Ge4SSeTe2 (space group R3m), at 4.5 GPa by PBEsol (remark: without LO-TO splitting) => highest-frequency Γ mode without LO–TO splitting 233 cm^-1
orthorhombic AlRu3Sc2 (space group Cmmm, No. 65) by HSE12s (remark: without LO-TO splitting) => highest-frequency Γ mode without LO–TO splitting 316 cm^-1
ZnNbPt2 (space group P4/mmm) by HSE06 (remark: without LO-TO splitting) => highest-frequency Γ mode without LO–TO splitting 232 cm^-1
monoclinic Ca2O10SiSnTi2 (space group C2, No. 5), ε_biax = +2.25% in the (010) plane, all other strains zero by PET-OMAD-S (machine-learned potential) (remark: without LO-TO splitting) => highest-frequency Γ mode without LO–TO splitting 876 cm^-1
tetragonal Au4BrClRb6 (space group I4/mmm, No. 139), lattice fixed to that of Cs6Au4BrCl by r²SCAN (remark: without LO-TO splitting) => highest-frequency Γ mode without LO–TO splitting 94 cm^-1
CdHgZn2Se4 (space group P3m1), at 4 GPa by HSE06 (remark: without LO-TO splitting) => highest-frequency Γ mode without LO–TO splitting 244 cm^-1
monoclinic BaCO3 (space group P21/m, No. 11), P = 8 GPa by PBEsol (remark: without LO-TO splitting) => highest-frequency Γ mode without LO–TO splitting 1466 cm^-1; vs expt.: BaCO3 (Pnma) at ambient pressure: highest zone-centre phonon = 1520 cm⁻¹ (unpolarised Raman)
rhombohedral AuSn2 (space group R-3m, No. 166), shear strain of +1.5% between the [11-20] and [0001] directions by PBEsol (remark: without LO-TO splitting) => highest-frequency Γ mode without LO–TO splitting 111 cm^-1
monoclinic HgSSeZn (space group Cc, No. 9), +2.4% uniaxial deformation along [010] by r²SCAN (remark: without LO-TO splitting) => highest-frequency Γ mode without LO–TO splitting 301 cm^-1
monoclinic Cu2Ga2Se3Te (space group C2, No. 5), shear strain of +1.2% between the [100] and [010] directions by PBEsol (remark: without LO-TO splitting) => highest-frequency Γ mode without LO–TO splitting 238 cm^-1
BaMg5P4 (space group P-3m1), +1.5% uniaxial strain along [1-100] by r²SCAN (remark: without LO-TO splitting) => highest-frequency Γ mode without LO–TO splitting 358 cm^-1
Li2ZnSnS3Se (space group P1) by PET-MAD-S 1.6 (machine-learned potential) (remark: without LO-TO splitting) => highest-frequency Γ mode without LO–TO splitting 373 cm^-1
tetragonal Ir2MnTa (space group I-4m2, No. 119) by HSE06 (remark: not the ground state; without LO-TO splitting) => highest-frequency Γ mode without LO–TO splitting 246 cm^-1
monoclinic AsAu2Ba4P (space group P2/m, No. 10) by r²SCAN (remark: without LO-TO splitting) => highest-frequency Γ mode without LO–TO splitting 197 cm^-1
4H-Ag (space group P63/mmc), -2% biaxial strain in the (0001) plane by GFN1-xTB (tight binding) (remark: without LO-TO splitting) => highest-frequency Γ mode without LO–TO splitting 155 cm^-1
trigonal AlSbSeSi (space group P3m1, No. 156) by rev-vdW-DF2 (remark: without LO-TO splitting) => highest-frequency Γ mode without LO–TO splitting 466 cm^-1